trigonal ordered GaP0.5As0.5 (P3m1) was studied in r2SCAN meta-GGA, where its bulk modulus equals 80 GPa. trigonal Cd2IP (P3m1) (uniaxially strained by +3% along [11-20]) was studied in DFT (PBEsol), where its energy relative to the unstrained cell equals 3.727 meV/atom and its uniaxial stress, positive in tension equals 1.354 GPa. Within PBE+U, orthorhombic manganese indium iron oxide (MnInFeO4) (Imma) is found to have a formation energy of -1.90 eV per atom. rhombohedral hafnium titanium molybdenum nitride (Hf2TiMoN4) (R3m) was studied in DFT (PBE), where its density of states within about 0.2 eV of the Fermi level equals 0.468 states/eV per atom. rhombohedral bismuth nickel oxide (R3c) (FM state) was studied in DFT-LDA (remark: doubtful), where its magnetic moment equals 0.07 μB per atom. Within DFT (PBEsol), PtPd2NiSi4 (Pm) (-0.75% biaxial strain in the (001) plane) is found to have a volume of 13.9 Å³ per atom. monoclinic AlAsIn2P2 (Cm) (uniaxially strained by +1% along [010]) was studied in DFT (PBEsol), where its lowest optical phonon at the zone centre (negative if imaginary) equals 59.74 cm⁻¹. orthorhombic GePb3Sn2 (Imm2) (+3% isotropic strain within the (010) plane) was studied in r2SCAN meta-GGA, where its lattice constant a equals 4.827 Å, its lattice constant b equals 13.76 Å, its lattice constant c equals 6.834 Å, its density equals 6.818 g/cm³, its mean distance to the nearest neighbour equals 2.844 Å and its shortest distance from Sn to its first shell of neighbours equals 2.951 Å. Within HSE06@PBE, tetragonal S2Sb2Te (I4_1md) is found to have a calculated smallest direct gap of 1.956 eV. A two-dimensional (2D) nanosheet of Mo2S5SeTa was studied in DFT (PBE), where its density of states within about 0.2 eV of the Fermi level equals 0.340 states/eV per atom. trigonal strontium cadmium antimonide (SrCd2Sb2) (P-3m1) was studied in PW91 (remark: doubtful), where its density of states within about 0.2 eV of the Fermi level equals 0.032 states/eV per atom. orthorhombic Hf2NiCu intermetallic (Amm2) (+1% (001) biaxial strain, out-of-plane dimension fixed) was studied in SevenNet-0 (machine-learned potential), where its energy relative to the unstrained cell equals 2.486 meV/atom and its mean in-plane stress, positive in tension equals 2.376 GPa. Ba3HfTi2O9 (Cmmm) (+1% uniaxial strain along [100]) was studied in DFT (PBE), where its longest distance from Hf to its first shell of neighbours equals 2.114 Å and its mean transverse strain equals -0.220 %. rhombohedral In2NP (R3m) was studied in PET-OMat-S (machine-learned potential), where its formation energy equals 0.07 eV per atom. monoclinic ordered PbSe0.5Te0.5 (Pm) was studied in MACE-MPA-0 (machine-learned potential), where its formation energy equals -0.49 eV per atom. Within HSEsol, tetragonal barium zirconium titanium oxide (Ba2ZrTiO6) (P4/mmm) (uniaxial strain ∥ [110]: -3%, transverse dimensions constant) is found to have a calculated smallest direct gap of 3.835 eV. tetragonal bismuth aluminum oxide (BiAlO3) (P4mm) was studied in rSCAN (remark: doubtful: it includes the strain energy of another functional's geometry), where its formation energy equals -2.35 eV per atom. Within PET-OMAD-S (machine-learned potential), rhombohedral cobalt nickel silicide (Co3NiSi4) (R3) (-1% isotropic strain within the (11-20) plane) is found to have a volume of 10.5 Å³ per atom. tetragonal In3P2Sb (I-4m2) (-1% isotropic strain within the (110) plane) was studied in LDA+SOC, where its lowest optical phonon at the zone centre (negative if imaginary) equals 40.63 cm⁻¹. tetragonal BaO2SSn (P4/mmm) was studied in PBE+D3(BJ), where its formation energy equals -1.73 eV per atom. Within SevenNet-l3i5 (machine-learned potential), trigonal tin hafnium germanide (Sn4HfGe3) (P3m1) is found to have a volume of 29.9 Å³ per atom. Within WC, trigonal palladium nickel silicide (PdNi3Si2) (P-3m1) is found to have a density of states within about 0.2 eV of the Fermi level of 0.554 states/eV per atom. hexagonal LaCo3Ga2 intermetallic (P6/mmm) was studied in DFT (PBE), where its formation energy equals -0.33 eV per atom. Within DFT (PBE), orthorhombic hafnium platinum silicide (HfPtSi2) (Pmn2_1) (-2.4% isotropic strain within the (001) plane) is found to have a lattice constant a of 4.005 Å, a lattice constant b of 5.632 Å, a lattice constant c of 5.451 Å, a density of 11.61 g/cm³, a mean distance to the nearest neighbour of 2.550 Å and a shortest distance from Pt to its first shell of neighbours of 2.488 Å. rhombohedral yttrium aluminum nitride (YAlN2) (R-3m) was studied in DFT (PBEsol), where its lowest optical phonon at the zone centre (negative if imaginary) equals 168.1 cm⁻¹, its mean electronic relative permittivity equals 8.214, its long-wavelength refractive index (mean over directions) equals 2.866 and its birefringence (extraordinary less ordinary index) equals 0.057. Within DFT (PBE), trigonal Ge2PbSi (P3m1) (+0.8% isotropic strain within the (0001) plane) is found to have a strain normal to the (0001) plane of -0.436 %. Experiment gives KZnF3 (Pm-3m) a volume of 13.29 Å³/atom (diffraction). Within RPBE, perovskite KZnF3 (Pm-3m) is found to have a volume of 14.7 Å³ per atom. orthorhombic hafnium tantalum silicide (HfTa3Si4) (Pmm2) was studied in DFT (PBE), where its volume equals 16.5 Å³ per atom. NaCrO2 (C2/m) (at 4.5 GPa) was studied in DFT (PBE), where its density equals 4.415 g/cm³, its mean distance to the nearest neighbour equals 2.091 Å and its mean distance from the Cr site to its 4 nearest neighbours equals 2.015 Å. hexagonal tungsten vanadium sulfide (WVS4) (P-6m2) was studied in DFT (PBE), where its magnetic moment equals 0.12 μB per atom. Experimentally, LiH (Fm-3m) has a = 4.08 Å (NaCl type, 298 K) and a density of 0.78 g/cm³ (relative density). LiH (Fm-3m) was studied in DFT (PBE), where its lattice constant a equals 4.002 Å, its density equals 0.824 g/cm³, its mean distance to the nearest neighbour equals 2.001 Å, its shortest distance from H to its first shell of neighbours equals 2.001 Å and its longest distance from H to its first shell of neighbours equals 2.001 Å. Measurements on unstrained BaTiO3 (Pm-3m) find a band gap of 3.41 eV (thermal gap from high-temperature equilibrium conductivity (above 600 C), conductivity minimum vs PO2). Within r2SCAN meta-GGA, cubic barium titanium oxide (Pm-3m) (cell parameters taken from SrTiO3) is found to have a calculated band gap of 2.29 eV.